Calculated properties

| Crystal | Symmetry | Case | lab value | Functional | Result |
|---|---|---|---|---|---|
| B3 BeTe | - | - | - | GLLB-SC | harmonic mean of the directional hole effective masses 0.300 m₀ |
| HfVO₄ | Cmmm, #65 | -0.8% [100] uniaxial strain | - | PBE | atomic volume 11.4 A^3/atom |
| Y₄PN₃ | Pm3̄m, #221 | - | - | LDA | atomic volume 15.9 A^3/atom |
| Sr₃ReH₇ | P6₃/mmc, #194 | +3% [0001] uniaxial strain | - | AM05 | harmonic mean of the directional hole effective masses 2.326 m₀ |
| Sc₂TaNbN₄ | P3m1, #156 | at 10 GPa | - | PBE | atomic volume 10.6 A^3/atom |
| CsCoAs3O9 | P1 | - | - | PBE+U | atomic volume 16.6 A^3/atom |
| V | Im-3m | at 10 GPa | V (Im-3m) at ambient pressure: volume 13.85 Å³/atom (300 K, diffraction) | PET-OMAD-S (machine-learned potential) | atomic volume 12.2 A^3/atom |
| rock-salt BaS | Fm-3m | +2% uniaxial strain along [001], other dimensions held | unstrained BaS (NaCl structure, Fm-3m): band gap 3.81 eV (2 K, indirect, X-Gamma) | HSE06 | calculated energy band gap 3.17 eV |
| Pt2GeSi | Pmc21 | on the lattice of Ni2GeSi | - | PBE | density of states N(E) averaged over approximately EF ± 0.2 eV 0.209 states/eV per atom |
| VZrCN | R3m | - | - | SevenNet-0 (machine-learned potential) | lowest zone-center optical phonon frequency (negative if imaginary) 120.5 cm⁻¹ |
| TiPt7Si5Ge3 | Pm | - | - | LDA | density of states N(E) averaged over approximately EF ± 0.4 eV 0.404 states/eV per atom |
| Hf3ZrSe4Te4 | - | sheet, +1.5% biaxial strain in its plane | - | HSE06 | calculated lowest direct band-gap energy E_dir 0.537 eV |